Relaxed structures from a DFT study of Ni on Ti's site in Pb2ZrTiO6 (R3m)

They can include metastable forms and reference structures, such as a clean host or a free molecule. Learned potentials proposed many of the starting structures, and made any amorphous part.

A periodic cell (1 Ni, 36 O, 12 Pb, 5 Ti and 6 Zr atoms, charge -3, net moment 1 μB), relaxed in HSE06 with forces of up to 0.12 eV/Å left:
60
Lattice="5.7339 -6.621 -4.7477 -2.867 8.2762 -4.7477 5.7339 6.621 4.7477" pbc="T T T"
Pb 2.865 1.624 -9.39
O 4.296 2.463 -7.763
Pb 2.838 4.402 -7.214
O 7.171 5.793 -5.351
O 5.626 -1.676 -5.266
O 4.637 0.935 -5.273
Ni 2.865 1.446 -5.306
O 2.755 3.428 -5.21
O 4.332 5.836 -5.219
O 1.4 5.854 -5.248
Pb 5.665 3.208 -4.768
Pb 0.108 3.294 -4.764
Pb 3.05 -1.754 -4.746
Pb 2.776 8.179 -4.721
Zr 8.6 4.876 -3.927
Zr 5.821 -0.059 -3.846
Zr 2.859 4.977 -3.826
O 8.539 6.618 -2.958
O 7.178 9.125 -3.041
O 7.351 -0.904 -2.877
O 4.2 -0.808 -2.872
O 4.335 4.024 -2.855
O 7.063 4.027 -2.921
O 2.842 6.74 -2.852
O 1.471 9.013 -2.901
O 5.647 1.705 -2.836
O 1.316 4.07 -2.839
O 4.239 9.01 -2.846
Pb 3.105 1.569 -2.548
Pb 8.783 1.718 -2.45
Pb -0.289 6.922 -2.487
Pb 6.076 6.873 -2.502
Ti 2.893 -1.667 -1.474
Ti 8.529 -1.685 -1.47
Ti 0.061 3.346 -1.48
Ti 5.763 3.405 -1.511
Ti 2.87 8.221 -1.47
O 2.938 -0.016 -0.578
O 8.605 0.009 -0.608
O 7.165 2.548 -0.601
O 9.965 2.573 -0.586
O 5.762 4.996 -0.592
O 6.77 7.668 -0.554
O 2.81 9.917 -0.631
O 4.307 12.404 -0.598
O 1.382 2.549 -0.511
O 4.373 2.556 -0.531
O 1.491 7.407 -0.517
O 4.144 7.389 -0.449
Pb 2.977 5.115 -0.038
Zr 2.93 1.75 0.791
Zr 8.472 1.674 0.804
Zr 5.785 6.623 0.919
O 8.653 3.421 1.844
O 4.265 5.649 1.843
O 2.9 3.368 1.943
O 7.261 5.738 1.891
O 5.624 8.351 1.948
O 4.318 10.66 1.874
Pb 5.632 3.414 2.325

A periodic cell (1 Ni, 36 O, 12 Pb, 5 Ti and 6 Zr atoms, charge -3, net moment 1 μB), relaxed in HSE06 with forces of up to 0.11 eV/Å left:
60
Lattice="5.7339 -6.621 -4.7477 -2.867 8.2762 -4.7477 5.7339 6.621 4.7477" pbc="T T T"
Pb 2.868 1.619 -9.386
O 4.296 2.471 -7.756
Pb 2.868 4.404 -7.206
O 5.655 -1.673 -5.272
O 4.646 0.936 -5.277
Ni 2.86 1.437 -5.333
O 7.167 5.785 -5.348
O 2.798 3.421 -5.201
O 1.393 5.842 -5.248
O 4.328 5.837 -5.226
Pb 5.657 3.195 -4.773
Pb 0.109 3.283 -4.755
Pb 2.978 -1.713 -4.714
Pb 2.817 8.198 -4.721
Zr 8.598 4.869 -3.92
Zr 5.812 -0.06 -3.844
Zr 2.865 4.975 -3.822
O 8.553 6.614 -2.954
O 7.183 9.121 -3.03
O 7.341 -0.904 -2.872
O 4.192 -0.814 -2.872
O 7.077 4.007 -2.914
O 2.844 6.748 -2.862
O 1.486 9.026 -2.898
O 4.245 9.008 -2.866
O 5.642 1.709 -2.844
O 4.353 4.043 -2.848
O 1.326 4.071 -2.842
Pb 3.066 1.559 -2.54
Pb -0.285 6.9 -2.481
Pb 6.047 6.883 -2.499
Pb 8.747 1.721 -2.443
Ti 2.9 -1.674 -1.46
Ti 8.536 -1.683 -1.466
Ti 0.051 3.35 -1.474
Ti 5.756 3.403 -1.514
Ti 2.868 8.213 -1.469
O 2.926 -0.012 -0.586
O 8.6 0.001 -0.602
O 7.168 2.522 -0.61
O 9.981 2.551 -0.59
O 5.785 4.982 -0.583
O 6.766 7.655 -0.557
O 2.836 9.92 -0.64
O 4.3 12.415 -0.602
O 1.393 2.549 -0.52
O 4.365 2.551 -0.54
O 1.497 7.417 -0.509
O 4.154 7.385 -0.468
Pb 2.944 5.077 -0.013
Zr 2.938 1.733 0.789
Zr 8.494 1.685 0.804
Zr 5.754 6.623 0.914
O 8.63 3.431 1.838
O 2.887 3.373 1.926
O 4.252 5.654 1.854
O 7.265 5.751 1.869
O 5.65 8.361 1.932
O 4.333 10.663 1.871
Pb 5.64 3.391 2.338

A periodic cell (1 Ni, 36 O, 12 Pb, 5 Ti and 6 Zr atoms, charge -1, net moment 3 μB), relaxed in HSE06:
60
Lattice="5.7339 -6.621 -4.7477 -2.867 8.2762 -4.7477 5.7339 6.621 4.7477" pbc="T T T"
Pb 2.874 1.628 -9.471
O 4.232 2.451 -7.625
Pb 2.896 4.844 -7.118
Ni 2.882 1.64 -6.308
O 5.738 -1.659 -5.326
O 4.32 0.799 -5.314
O 2.89 3.356 -5.309
O 1.416 5.801 -5.308
O 4.318 5.804 -5.314
O 7.171 5.81 -5.331
Pb 2.859 -1.495 -4.76
Pb 5.607 3.238 -4.772
Pb 0.079 3.308 -4.747
Zr 5.739 -0.018 -3.857
Zr 8.587 4.913 -3.881
Zr 2.872 4.983 -3.852
O 4.195 -0.855 -2.875
O 7.267 -0.856 -2.872
O 5.72 1.744 -2.892
O 1.362 4.078 -2.874
O 4.364 4.053 -2.87
O 7.082 4.075 -2.86
O 2.871 6.733 -2.872
O 8.599 6.694 -2.905
O 7.221 9.048 -2.862
O 1.519 9.061 -2.884
O 4.224 9.063 -2.896
Pb 8.592 1.641 -2.409
Pb 2.893 1.691 -2.43
Pb -0.093 6.655 -2.394
Pb 5.855 6.735 -2.4
Ti 2.878 -1.657 -1.48
Ti 8.607 -1.658 -1.479
Ti -0.002 3.312 -1.481
Ti 5.747 3.34 -1.495
Ti 2.865 8.262 -1.487
O 2.852 0.001 -0.579
O 8.608 -0.001 -0.582
O 1.43 2.501 -0.579
O 4.305 2.479 -0.584
O 7.15 2.459 -0.585
O 10.046 2.477 -0.578
O 5.717 4.942 -0.564
O 1.452 7.457 -0.564
O 4.29 7.463 -0.569
O 2.876 9.936 -0.597
O 4.303 12.425 -0.577
O 7.162 7.393 -0.55
Pb 5.761 0.022 0.013
Pb 2.876 4.967 0.009
Zr 2.885 1.657 0.866
Zr 8.605 1.701 0.877
Zr 5.735 6.639 0.882
O 2.857 3.411 1.863
O 8.587 3.412 1.891
O 4.216 5.743 1.864
O 7.232 5.735 1.874
O 5.73 8.381 1.874
O 4.385 10.713 1.871
Pb 5.772 3.335 2.337

A periodic cell (1 Ni, 36 O, 12 Pb, 5 Ti and 6 Zr atoms, charge +2, net moment 4 μB), relaxed in DD-RSH-CAM with forces of up to 0.14 eV/Å left:
60
Lattice="5.7339 -6.621 -4.7477 -2.867 8.2762 -4.7477 5.7339 6.621 4.7477" pbc="T T T"
O 4.185 2.483 -7.79
Ni 2.897 1.956 -6.614
O 2.802 3.41 -5.405
O 5.752 -1.638 -5.316
O 7.117 5.735 -5.281
O 1.386 5.891 -5.316
O 4.26 0.951 -5.247
O 4.299 5.855 -5.23
O 2.996 0.748 -5.086
Pb 5.892 3.369 -4.745
Pb 2.83 8.169 -4.74
Zr 2.85 4.85 -3.973
Zr 5.816 -0.035 -3.763
Zr 8.598 5.091 -3.799
O 4.216 -0.879 -2.908
O 7.098 4.086 -2.886
O 1.274 4.195 -2.893
O 4.413 4.19 -2.855
O 2.821 6.668 -2.87
O 8.551 6.819 -2.918
O 1.485 9.015 -2.856
O 4.151 9.03 -2.852
O 7.191 9.121 -2.884
O 7.242 -0.938 -2.809
O 5.745 1.762 -2.84
Pb 5.512 -3.245 -2.489
Pb 5.424 6.397 -2.53
Pb 0.321 6.503 -2.513
Pb 2.725 1.6 -2.384
Pb 8.576 1.775 -2.38
Pb 2.81 11.538 -2.347
Ti 2.815 -1.623 -1.518
Ti -0.03 3.349 -1.488
Ti 5.698 3.281 -1.497
Ti 2.861 8.279 -1.456
Ti 8.551 -1.674 -1.441
O 2.818 0.038 -0.637
O 4.303 2.548 -0.557
O 7.163 2.543 -0.566
O 10.047 2.495 -0.598
O 1.45 2.583 -0.615
O 5.784 5.022 -0.588
O 1.392 7.458 -0.558
O 4.322 7.459 -0.569
O 2.836 9.901 -0.561
O 4.272 12.446 -0.585
O 8.56 -0.006 -0.546
Pb 2.737 4.79 -0.027
Pb 8.485 4.765 0.021
Pb 5.6 9.938 0.014
Zr 8.508 1.576 0.887
Zr 2.907 1.665 0.886
Zr 5.54 6.507 0.952
O 7.224 5.76 1.819
O 5.834 8.346 1.78
O 2.871 3.399 1.889
O 8.599 3.392 1.871
O 4.36 10.679 1.859
O 4.185 5.716 1.988
Pb 5.701 6.625 4.653

A periodic cell (1 Ni, 36 O, 12 Pb, 5 Ti and 6 Zr atoms, charge +1, net moment 1 μB), relaxed in DD-RSH-CAM with forces of up to 0.14 eV/Å left:
60
Lattice="5.7339 -6.621 -4.7477 -2.867 8.2762 -4.7477 5.7339 6.621 4.7477" pbc="T T T"
Pb 2.853 1.671 -9.448
O 4.32 2.375 -7.676
Ni 2.861 1.654 -6.454
O 5.692 -1.641 -5.335
O 4.313 0.777 -5.289
O 2.892 3.334 -5.285
O 7.16 5.737 -5.335
O 1.449 5.775 -5.34
O 4.34 5.765 -5.271
Pb 2.963 -1.704 -4.676
Pb 5.723 3.362 -4.658
Zr 8.561 4.98 -3.887
Zr 5.872 -0.047 -3.834
Zr 2.838 5.048 -3.823
O 7.26 9.144 -2.966
O 4.268 -0.868 -2.909
O 5.631 1.722 -2.889
O 7.051 4.024 -2.911
O 1.312 4.111 -2.892
O 4.356 4.12 -2.875
O 8.616 6.67 -2.936
O 4.26 9.013 -2.869
O 1.571 9.088 -2.898
O 7.286 -0.956 -2.829
O 2.879 6.751 -2.84
Pb 3.107 1.618 -2.466
Pb 5.58 -3.281 -2.448
Pb 8.771 1.717 -2.412
Pb -0.045 6.651 -2.45
Pb 5.565 6.716 -2.42
Pb 2.733 11.534 -2.411
Ti 8.563 -1.667 -1.464
Ti 2.837 -1.649 -1.477
Ti 0.076 3.324 -1.483
Ti 5.773 3.359 -1.469
Ti 2.841 8.28 -1.466
O 2.953 -0.011 -0.599
O 8.628 -0.018 -0.568
O 4.325 2.503 -0.6
O 7.144 2.512 -0.575
O 10.012 2.555 -0.614
O 5.711 4.974 -0.556
O 1.405 7.492 -0.568
O 4.282 7.455 -0.557
O 7.109 7.468 -0.551
O 2.88 9.919 -0.598
O 4.37 12.383 -0.555
O 1.416 2.534 -0.536
Pb 5.713 0.08 0.001
Pb 2.966 4.889 0.012
Pb 5.634 9.968 0.06
Zr 8.581 1.643 0.856
Zr 2.863 1.656 0.868
Zr 5.722 6.579 0.975
O 8.703 3.442 1.817
O 4.362 10.669 1.8
O 2.972 3.395 1.866
O 4.221 5.721 1.901
O 7.282 5.729 1.891
O 5.667 8.365 1.888

A periodic cell (1 Ni, 36 O, 12 Pb, 5 Ti and 6 Zr atoms, net moment 4 μB), relaxed in DD-RSH-CAM with forces of up to 0.13 eV/Å left:
60
Lattice="5.7339 -6.621 -4.7477 -2.867 8.2762 -4.7477 5.7339 6.621 4.7477" pbc="T T T"
O 4.158 2.499 -7.623
Pb 2.765 4.822 -7.159
Ni 2.759 1.706 -6.372
O 5.693 -1.623 -5.327
O 4.187 0.894 -5.313
O 2.732 3.375 -5.329
O 1.405 5.849 -5.335
O 4.329 5.806 -5.292
O 7.153 5.77 -5.337
Pb 0.101 3.266 -4.762
Pb 2.977 -1.72 -4.709
Pb 5.827 3.331 -4.72
Pb 2.766 8.209 -4.728
Zr 2.909 4.918 -3.903
Zr 8.629 4.998 -3.856
Zr 5.879 -0.056 -3.835
O 4.225 -0.789 -2.922
O 5.666 1.731 -2.891
O 4.36 4.061 -2.881
O 7.059 4.079 -2.906
O 1.284 4.163 -2.879
O 2.722 6.7 -2.897
O 8.485 6.739 -2.878
O 4.2 9.01 -2.854
O 1.496 9.074 -2.902
O 7.199 9.112 -2.905
O 7.318 -0.896 -2.841
Pb 3.134 1.569 -2.464
Pb 0.223 6.516 -2.478
Pb 8.821 1.746 -2.448
Pb 5.807 6.671 -2.375
Ti 2.83 -1.661 -1.481
Ti 8.569 -1.642 -1.471
Ti 0.061 3.312 -1.48
Ti 5.769 3.313 -1.486
Ti 2.875 8.3 -1.479
O 2.899 0.006 -0.587
O 8.658 -0.009 -0.566
O 4.316 2.492 -0.592
O 7.163 2.525 -0.572
O 10.035 2.517 -0.576
O 5.692 4.952 -0.578
O 4.207 7.435 -0.555
O 1.374 7.468 -0.59
O 7.046 7.499 -0.583
O 2.793 9.917 -0.573
O 1.396 2.524 -0.545
O 4.305 12.445 -0.549
Pb 11.425 0.017 0.012
Pb 3.056 4.954 -0.001
Zr 2.824 1.649 0.878
Zr 8.512 1.643 0.854
Zr 5.821 6.628 0.887
O 8.667 3.421 1.84
O 2.961 3.399 1.863
O 4.275 5.728 1.856
O 7.278 5.73 1.874
O 5.673 8.387 1.889
O 4.311 10.682 1.889
Pb 5.568 3.331 2.339

A periodic cell (1 Ni, 36 O, 12 Pb, 5 Ti and 6 Zr atoms, charge -2, net moment 2 μB), relaxed in DD-RSH-CAM with forces of up to 0.12 eV/Å left:
60
Lattice="5.7339 -6.621 -4.7477 -2.867 8.2762 -4.7477 5.7339 6.621 4.7477" pbc="T T T"
Pb 2.865 1.633 -9.423
O 4.265 2.443 -7.676
Pb 2.877 4.838 -7.074
Ni 2.871 1.663 -6.316
O 7.165 5.793 -5.351
O 5.756 -1.69 -5.311
O 4.402 0.758 -5.274
O 2.869 3.444 -5.268
O 1.414 5.833 -5.298
O 4.316 5.831 -5.311
Pb 2.868 -1.437 -4.755
Pb 5.583 3.214 -4.749
Pb 0.141 3.268 -4.729
Pb 2.883 8.284 -4.712
Zr 8.599 4.887 -3.887
Zr 5.735 -0.019 -3.849
Zr 2.875 4.986 -3.834
O 4.196 -0.861 -2.873
O 7.291 -0.872 -2.884
O 5.737 1.743 -2.896
O 1.36 4.071 -2.873
O 4.376 4.055 -2.875
O 7.08 4.064 -2.874
O 8.585 6.646 -2.94
O 2.877 6.762 -2.88
O 1.515 9.057 -2.899
O 4.222 9.073 -2.906
O 7.185 9.058 -2.93
Pb 8.602 1.643 -2.385
Pb 2.879 1.681 -2.386
Pb -0.134 6.708 -2.359
Pb 5.905 6.762 -2.38
Ti 2.876 -1.664 -1.483
Ti 8.599 -1.655 -1.484
Ti -0.007 3.325 -1.484
Ti 5.75 3.35 -1.505
Ti 2.872 8.251 -1.49
O 2.863 0.004 -0.604
O 8.601 0 -0.603
O 1.436 2.488 -0.604
O 4.31 2.471 -0.611
O 7.154 2.466 -0.608
O 10.04 2.477 -0.598
O 5.716 4.922 -0.561
O 1.471 7.446 -0.57
O 4.268 7.455 -0.564
O 2.866 9.93 -0.617
O 4.301 12.415 -0.595
O 7.084 7.373 -0.523
Pb 2.867 4.99 0.033
Zr 2.891 1.669 0.855
Zr 8.583 1.729 0.864
Zr 5.735 6.629 0.887
O 2.854 3.406 1.856
O 8.606 3.422 1.892
O 4.208 5.721 1.859
O 7.242 5.734 1.866
O 5.729 8.378 1.864
O 4.388 10.697 1.872
Pb 5.745 3.334 2.371

A periodic cell (1 Ni, 36 O, 12 Pb, 5 Ti and 6 Zr atoms, charge -3, net moment 1 μB), relaxed in DD-RSH-CAM with forces of up to 0.15 eV/Å left:
60
Lattice="5.7339 -6.621 -4.7477 -2.867 8.2762 -4.7477 5.7339 6.621 4.7477" pbc="T T T"
Pb 2.863 1.629 -9.332
O 4.296 2.496 -7.75
Pb 2.875 4.464 -7.202
Ni 2.876 1.495 -5.51
O 7.156 5.773 -5.364
O 5.671 -1.68 -5.263
O 4.659 0.905 -5.313
O 1.399 5.795 -5.271
O 2.873 3.442 -5.23
O 4.336 5.856 -5.236
Pb 2.972 -1.747 -4.696
Pb 5.685 3.229 -4.73
Pb 0.055 3.28 -4.704
Pb 2.789 8.188 -4.713
Zr 5.799 -0.053 -3.854
Zr 8.591 4.905 -3.901
Zr 2.868 4.955 -3.824
O 7.186 9.166 -3.012
O 7.335 -0.889 -2.875
O 5.657 1.724 -2.863
O 7.072 4.037 -2.914
O 8.524 6.631 -2.928
O 2.832 6.743 -2.876
O 1.456 9.009 -2.901
O 4.212 9.02 -2.881
O 4.192 -0.778 -2.849
O 1.333 4.057 -2.843
O 4.357 4.052 -2.829
Pb 3.034 1.479 -2.62
Pb -0.143 6.934 -2.473
Pb 8.741 1.729 -2.409
Pb 5.954 6.802 -2.441
Ti 8.529 -1.677 -1.481
Ti 0.049 3.357 -1.461
Ti 5.749 3.385 -1.485
Ti 2.871 8.225 -1.476
Ti 2.886 -1.696 -1.435
O 8.601 0.013 -0.613
O 7.205 2.55 -0.628
O 9.972 2.566 -0.611
O 5.786 4.995 -0.591
O 6.796 7.596 -0.575
O 2.817 9.91 -0.624
O 4.297 12.361 -0.608
O 2.909 -0.112 -0.491
O 1.347 2.558 -0.483
O 1.513 7.402 -0.531
O 4.18 7.401 -0.516
O 4.455 2.572 -0.448
Pb 2.935 5.075 0.004
Zr 2.914 1.738 0.74
Zr 8.494 1.666 0.809
Zr 5.763 6.616 0.915
O 8.622 3.437 1.819
O 4.24 5.678 1.834
O 2.889 3.387 1.896
O 7.275 5.781 1.889
O 5.658 8.365 1.908
O 4.336 10.665 1.851
Pb 5.609 3.344 2.362

A periodic cell (1 Ni, 36 O, 12 Pb, 5 Ti and 6 Zr atoms, charge -1, net moment 3 μB), relaxed in DD-RSH-CAM with forces of up to 0.14 eV/Å left:
60
Lattice="5.7339 -6.621 -4.7477 -2.867 8.2762 -4.7477 5.7339 6.621 4.7477" pbc="T T T"
Pb 2.872 1.627 -9.464
O 4.23 2.438 -7.628
Pb 2.893 4.859 -7.096
Ni 2.877 1.642 -6.314
O 5.74 -1.667 -5.332
O 4.333 0.8 -5.32
O 2.891 3.349 -5.318
O 1.414 5.803 -5.316
O 4.321 5.806 -5.324
O 7.168 5.813 -5.341
Pb 5.613 3.236 -4.753
Pb 2.861 -1.501 -4.743
Pb 0.069 3.314 -4.725
Pb 2.894 8.297 -4.716
Zr 5.733 -0.013 -3.858
Zr 8.584 4.92 -3.873
Zr 2.873 4.979 -3.854
O 4.193 -0.856 -2.88
O 7.268 -0.858 -2.882
O 5.723 1.747 -2.897
O 1.361 4.076 -2.881
O 4.368 4.052 -2.877
O 7.082 4.077 -2.859
O 2.874 6.733 -2.878
O 8.598 6.705 -2.905
O 7.225 9.04 -2.872
O 1.522 9.062 -2.889
O 4.223 9.064 -2.901
Pb 8.589 1.64 -2.384
Pb 2.893 1.689 -2.402
Pb -0.084 6.654 -2.366
Pb 5.838 6.731 -2.378
Ti 2.879 -1.656 -1.482
Ti 8.606 -1.656 -1.485
Ti -0.002 3.31 -1.484
Ti 5.747 3.339 -1.495
Ti 2.866 8.264 -1.488
O 2.854 -0.002 -0.587
O 8.606 -0.004 -0.595
O 1.426 2.497 -0.588
O 4.305 2.479 -0.591
O 7.15 2.462 -0.591
O 10.049 2.475 -0.587
O 5.719 4.938 -0.574
O 7.155 7.401 -0.563
O 1.458 7.456 -0.574
O 4.287 7.464 -0.579
O 2.876 9.933 -0.597
O 4.303 12.428 -0.588
Pb 2.877 4.969 0.029
Zr 2.882 1.652 0.874
Zr 8.608 1.701 0.886
Zr 5.739 6.643 0.879
O 2.857 3.411 1.855
O 8.589 3.41 1.892
O 4.218 5.744 1.856
O 7.236 5.739 1.865
O 5.729 8.384 1.867
O 4.382 10.715 1.868
Pb 5.771 3.334 2.363

A periodic cell (36 O, 12 Pb, 6 Ti and 6 Zr atoms), relaxed in DD-RSH-CAM with forces of up to 0.15 eV/Å left:
60
Lattice="5.7339 -6.621 -4.7477 -2.867 8.2762 -4.7477 5.7339 6.621 4.7477" pbc="T T T"
O 4.239 2.408 -7.632
Ti 2.878 1.653 -6.23
O 5.71 -1.654 -5.337
O 4.285 0.825 -5.328
O 2.88 3.296 -5.332
O 1.455 5.783 -5.338
O 4.335 5.785 -5.321
O 7.182 5.783 -5.338
Pb 2.961 -1.666 -4.723
Pb 5.707 3.326 -4.731
Pb 2.863 8.282 -4.724
Pb 8.583 8.275 -4.72
Zr 5.815 -0.014 -3.86
Zr 8.579 4.969 -3.867
Zr 2.858 4.967 -3.85
O 4.251 -0.854 -2.899
O 7.283 -0.917 -2.863
O 5.661 1.737 -2.882
O 1.326 4.095 -2.868
O 4.369 4.074 -2.888
O 7.076 4.059 -2.878
O 2.86 6.719 -2.878
O 8.596 6.713 -2.887
O 4.25 9.029 -2.876
O 1.549 9.077 -2.893
O 7.265 9.058 -2.891
Pb 5.681 -3.308 -2.386
Pb 3.095 1.616 -2.424
Pb 8.764 1.722 -2.411
Pb -0.026 6.621 -2.387
Pb 5.715 6.671 -2.382
Ti 2.844 -1.668 -1.475
Ti 8.588 -1.64 -1.486
Ti 0.077 3.301 -1.481
Ti 5.794 3.323 -1.478
Ti 2.875 8.268 -1.482
O 2.922 -0.012 -0.579
O 8.649 -0.022 -0.571
O 4.327 2.487 -0.584
O 7.166 2.486 -0.566
O 10.051 2.483 -0.588
O 5.715 4.958 -0.577
O 1.442 7.451 -0.585
O 4.297 7.452 -0.574
O 7.178 7.457 -0.584
O 2.879 9.922 -0.594
O 1.423 2.502 -0.54
O 4.345 12.412 -0.547
Pb 2.981 4.94 0.023
Pb 5.7 9.95 0.033
Zr 2.864 1.64 0.874
Zr 8.598 1.659 0.882
Zr 5.801 6.614 0.906
O 2.963 3.39 1.855
O 8.676 3.408 1.87
O 4.261 5.743 1.861
O 7.291 5.731 1.892
O 5.688 8.366 1.885
O 4.341 10.682 1.856
Pb 5.614 3.277 2.338

A periodic cell (1 Ni, 36 O, 12 Pb, 5 Ti and 6 Zr atoms, charge +2, net moment 4 μB), relaxed in HSE06 with forces of up to 0.18 eV/Å left:
60
Lattice="5.7339 -6.621 -4.7477 -2.867 8.2762 -4.7477 5.7339 6.621 4.7477" pbc="T T T"
O 4.175 2.486 -7.755
Ni 2.849 1.927 -6.61
O 2.764 3.421 -5.373
O 5.729 -1.633 -5.307
O 7.113 5.721 -5.284
O 1.381 5.905 -5.29
O 4.264 0.954 -5.233
O 4.298 5.854 -5.217
O 2.993 0.759 -5.078
Pb 5.88 3.355 -4.778
Pb 2.812 8.162 -4.769
Zr 2.848 4.858 -3.956
Zr 5.816 -0.045 -3.758
Zr 8.602 5.061 -3.823
O 4.223 -0.883 -2.888
O 7.101 4.063 -2.899
O 1.272 4.22 -2.866
O 2.816 6.684 -2.858
O 8.527 6.794 -2.926
O 4.14 9.046 -2.861
O 7.161 9.101 -2.853
O 7.254 -0.941 -2.81
O 5.74 1.755 -2.829
O 4.413 4.195 -2.834
O 1.47 9.018 -2.846
Pb 5.467 6.419 -2.559
Pb 5.529 -3.279 -2.475
Pb 0.302 6.525 -2.531
Pb 2.712 1.592 -2.409
Pb 8.567 1.784 -2.42
Pb 2.798 11.531 -2.386
Ti 2.822 -1.626 -1.519
Ti 5.696 3.286 -1.504
Ti -0.033 3.352 -1.487
Ti 2.866 8.276 -1.459
Ti 8.549 -1.674 -1.442
O 2.809 0.047 -0.625
O 10.053 2.479 -0.581
O 1.455 2.59 -0.596
O 7.18 2.551 -0.565
O 5.823 5.045 -0.6
O 4.351 7.479 -0.572
O 2.831 9.905 -0.559
O 4.271 12.444 -0.584
O 8.566 -0.01 -0.541
O 4.313 2.572 -0.527
O 1.394 7.458 -0.547
Pb 2.747 4.787 -0.052
Pb 8.497 4.774 -0.003
Pb 5.632 9.944 -0.019
Zr 8.494 1.586 0.867
Zr 2.891 1.662 0.885
Zr 5.558 6.513 0.941
O 7.242 5.78 1.816
O 5.875 8.351 1.783
O 2.872 3.399 1.896
O 8.601 3.395 1.872
O 4.349 10.648 1.867
O 4.206 5.716 1.988
Pb 5.704 6.597 4.64

A periodic cell (1 Ni, 36 O, 12 Pb, 5 Ti and 6 Zr atoms, charge +1, net moment 5 μB), relaxed in HSE06 with forces of up to 0.12 eV/Å left:
60
Lattice="5.7339 -6.621 -4.7477 -2.867 8.2762 -4.7477 5.7339 6.621 4.7477" pbc="T T T"
Pb 2.847 1.673 -9.446
O 4.298 2.371 -7.633
Ni 2.859 1.675 -6.366
O 5.699 -1.632 -5.346
O 4.281 0.808 -5.295
O 2.896 3.256 -5.298
O 4.329 5.738 -5.291
O 7.16 5.742 -5.32
O 1.447 5.771 -5.34
Pb 2.952 -1.698 -4.701
Pb 5.723 3.362 -4.7
Zr 8.565 4.998 -3.871
Zr 5.86 -0.037 -3.837
Zr 2.845 5.02 -3.846
O 4.27 -0.873 -2.905
O 5.633 1.725 -2.874
O 7.067 4.026 -2.903
O 1.328 4.086 -2.897
O 4.368 4.119 -2.871
O 2.878 6.732 -2.853
O 8.606 6.692 -2.874
O 4.257 9.019 -2.858
O 1.568 9.092 -2.895
O 7.261 9.128 -2.928
O 7.284 -0.952 -2.842
Pb 5.582 -3.298 -2.455
Pb 3.08 1.631 -2.477
Pb -0.059 6.644 -2.469
Pb 8.751 1.746 -2.432
Pb 5.606 6.71 -2.436
Ti 8.568 -1.665 -1.465
Ti 2.83 -1.644 -1.478
Ti 0.069 3.316 -1.492
Ti 5.774 3.348 -1.473
Ti 2.847 8.284 -1.469
O 2.949 -0.001 -0.589
O 8.618 -0.027 -0.559
O 4.315 2.517 -0.582
O 7.145 2.503 -0.562
O 10.019 2.536 -0.602
O 5.747 4.997 -0.574
O 1.399 7.485 -0.574
O 4.286 7.452 -0.553
O 7.185 7.5 -0.562
O 2.88 9.926 -0.583
O 1.411 2.525 -0.528
O 4.355 12.408 -0.539
Pb 5.71 0.061 -0.017
Pb 2.967 4.897 -0.005
Pb 5.62 9.977 0.01
Zr 2.857 1.648 0.874
Zr 8.583 1.642 0.859
Zr 5.734 6.587 0.946
O 8.688 3.433 1.83
O 4.353 10.68 1.826
O 2.97 3.392 1.868
O 4.237 5.726 1.899
O 7.286 5.735 1.888
O 5.681 8.365 1.876
Pb 5.591 3.259 2.307

A periodic cell (1 Ni, 36 O, 12 Pb, 5 Ti and 6 Zr atoms, net moment 4 μB), relaxed in HSE06 with forces of up to 0.12 eV/Å left:
60
Lattice="5.7339 -6.621 -4.7477 -2.867 8.2762 -4.7477 5.7339 6.621 4.7477" pbc="T T T"
O 4.175 2.493 -7.621
Pb 2.773 4.809 -7.174
Ni 2.796 1.69 -6.361
O 5.676 -1.616 -5.323
O 4.188 0.893 -5.29
O 2.718 3.365 -5.308
O 1.416 5.848 -5.326
O 4.329 5.801 -5.279
O 7.158 5.767 -5.333
Pb 0.111 3.263 -4.785
Pb 2.77 8.219 -4.75
Pb 2.98 -1.702 -4.727
Pb 5.816 3.32 -4.743
Zr 2.9 4.931 -3.893
Zr 8.628 4.985 -3.87
Zr 5.868 -0.05 -3.842
O 4.217 -0.781 -2.913
O 5.658 1.734 -2.887
O 4.35 4.068 -2.865
O 7.048 4.076 -2.913
O 1.272 4.173 -2.875
O 2.722 6.706 -2.885
O 8.476 6.722 -2.882
O 1.502 9.076 -2.897
O 7.225 9.105 -2.895
O 7.305 -0.895 -2.836
O 4.215 9.01 -2.849
Pb 3.12 1.569 -2.495
Pb 8.817 1.748 -2.467
Pb 0.205 6.538 -2.491
Pb 5.837 6.671 -2.403
Ti 2.836 -1.665 -1.48
Ti 8.57 -1.64 -1.469
Ti 0.056 3.316 -1.478
Ti 5.766 3.313 -1.488
Ti 2.883 8.292 -1.48
O 2.897 0.007 -0.581
O 8.665 -0.008 -0.551
O 4.312 2.495 -0.583
O 7.167 2.521 -0.562
O 10.032 2.515 -0.561
O 5.694 4.958 -0.573
O 1.363 7.479 -0.589
O 7.053 7.515 -0.573
O 2.787 9.916 -0.567
O 1.396 2.532 -0.536
O 4.208 7.43 -0.534
O 4.312 12.434 -0.546
Pb 11.431 0.006 0
Pb 3.042 4.949 -0.019
Zr 2.83 1.65 0.868
Zr 8.53 1.643 0.853
Zr 5.808 6.627 0.884
O 8.682 3.425 1.84
O 2.96 3.401 1.868
O 4.27 5.727 1.867
O 7.27 5.728 1.875
O 5.669 8.384 1.892
O 4.305 10.672 1.898
Pb 5.561 3.332 2.307
